DFT results

| Formula | Symmetry | Case | experiment | Method | Remark | Result |
|---|---|---|---|---|---|---|
| GeTi2O6 | C222 | - | - | DFT (PBE) | - | atomic volume 19.2 Å3/atom |
| cadmium(II) telluride (CdTe) | - | +2.4% biaxial strain in the (001) plane, other dimensions held | unstrained CdTe (F-43m): highest zone-centre phonon = 141 cm⁻¹ (Raman scattering) | PBE+D3(BJ) | without LO-TO splitting | highest-frequency Γ mode without LO–TO splitting 135 cm⁻¹ |